DFT results

1. BaLiSeF in P4/nmm: SevenNet-0 (machine-learned potential) (remark: without LO-TO splitting) highest phonon wavenumber at q = 0 (without LO–TO splitting) 352 1/cm
2. Co2 Ti5 in C2/c: HSE12s (remark: doubtful: the average over energy may be far from the value at the Fermi level itself, and can even change the other way) density of states N(E) averaged over approximately E<sub>F</sub> ± 0.4 eV 0.471 states/eV per atom
3. S3 Sr1 Y2 in P-3m1, initially P-3m1, polymorph 1: rSCAN density of states N(E) averaged over approximately E<sub>F</sub> ± 0.4 eV 0.345 states/eV per atom
4. alpha-lithium nitride, biaxially strained by +2% in the (0001) plane: r2SCAN (remark: without LO-TO splitting) highest phonon wavenumber at q = 0 (without LO–TO splitting) 690 1/cm
5. LaYZn2Ga2 in P-3m1: r2SCAN formation enthalpy -0.66 eV atom⁻¹
6. ordered Sn<sub>0.5</sub>Ge<sub>0.5</sub>O<sub>2</sub> in Cmmm: LDA V/N 10.5 Å³/atom
7. Ag1 Au1 Ge4 P4 in P2/c: PET-OMat-S (machine-learned potential) incompressibility 58 GPa
8. CH3N3O2Se in P-1: LDA (remark: doubtful) electron band mass 3.42 m0
9. 4H-silicon carbide in P6<sub>3</sub>mc, +2.4% shear deformation between [1-100] and [0001]: GLLB-SC hole effective mass (harmonic mean over directions) 0.644 m0 [experiment: unstrained SiC (4H, P63mc): hole mass = 1 m_e (300 K)]
10. Au in Fm-3m, +0.75% biaxial strain in the (111) plane: HSEsol calculated band-gap energy 0.00 eV [experiment: unstrained Au (Fm-3m): band gap = 0 eV (a metal, no gap)]
11. Al1 Se2 in P-1, fixed AlS<sub>2</sub> cell: rev-vdW-DF2 incompressibility 50 GPa
12. Au1 Ba2 S6 Sc1 in Fm-3m: LDA calculated band-gap energy 0.00 eV
13. SnC in P3m1: HSE06 calculated band-gap energy 1.69 eV
14. Co1 Ge2 Ni1 Si2 in R3m: PBEsol V/N 13.7 Å³/atom
15. Mg2ScPd9 in R-3m, at 8 GPa: SOGGA11 density of states N(E) averaged over approximately E<sub>F</sub> ± 0.4 eV 0.614 states/eV per atom
16. In2 Ni5 Pd1 in I4/mmm: r2SCAN formation enthalpy -0.08 eV atom⁻¹
17. ordered Si<sub>0.5</sub>Sn<sub>0.5</sub> in P-3m1: evGW@r2SCAN (remark: doubtful) calculated band-gap energy 0.78 eV
18. As1 I1 Te1 in C2/m: PET-OMat-S+D3(BJ) (machine-learned potential) incompressibility 20 GPa
19. Co1 Ga1 Ge1 Sc2 in C2/m, -3% [100] uniaxial strain: MACE-MPA-0 (machine-learned potential) V/N 17.0 Å³/atom
20. Ti4Te5S in C2/m: r2SCAN formation enthalpy -0.94 eV atom⁻¹
21. Li7 Pt2 in P-31m: HSE06 calculated band-gap energy 0.00 eV
22. Al8 Cu2 Ni3 Rh3 in P4/mmm: r2SCAN elastic constant C<sub>33</sub> 236.4 GPa, elastic constant C<sub>44</sub> 120.8 GPa, ν (Hill average) 0.295, aggregate compressional wave velocity V<sub>P</sub> 6.542 km/s, polycrystalline shear wave velocity 3.529 km/s, Debye temperature from elastic constants 503.7 K
23. Al2 Ge1 O2 in I4/mmm: MACE-MPA-0 (machine-learned potential) V/N 14.2 Å³/atom
24. Cu1 O4 Sn1 Zn2 in P2/m: PBEsol+D3(BJ) density of states N(E) averaged over approximately E<sub>F</sub> ± 0.2 eV 0.162 states/eV per atom
25. Au1 C1 Cr1 Sc2 in Cmmm, 120-degree spiral spin configuration: LDA (remark: doubtful: it includes the strain energy of another functional's geometry) E − E(FM start) 8.110 meV per Cr atom
26. Hf2 Pt1 S6 in C2/m, at a pressure of 6 GPa: HSE06+D3(BJ) (remark: doubtful) electron band mass 0.39 m0
27. Co2AgCuAl6 in P3m1, at 6 GPa: HSE06 calculated band-gap energy 0.00 eV
28. sulfur in P2<sub>1</sub>/c, at a pressure of 1.5 GPa: GW (G₀W₀@r2SCAN) calculated band-gap energy 3.62 eV [experiment: S (Fddd) at ambient pressure: band gap = 2.65 eV (direct)]
29. Cs2 Cu1 K1 Rb2 Sb2 in R-3m: HSE06 calculated band-gap energy 1.33 eV
30. enstatite (magnesium metasilicate), +1.5% shear deformation between [010] and [001]: HSE06 calculated band-gap energy 6.68 eV [experiment: unstrained MgSiO3 (enstatite, Pbca): band gap = 8.8 eV (300 K, normal-incidence specular reflectance)]
31. In1 Si1 Te3, two-dimensional crystal, ε<sub>biax</sub> = +3% in plane: r2SCAN ionisation energy 5.70 eV
32. ordered Ba<sub>0.25</sub>Sr<sub>0.75</sub>TiO<sub>3</sub> in Amm2, fixed BaSr<sub>3</sub>Zr<sub>4</sub>O<sub>12</sub> cell: LAK (remark: doubtful) hole effective mass (harmonic mean over directions) 1.375 m0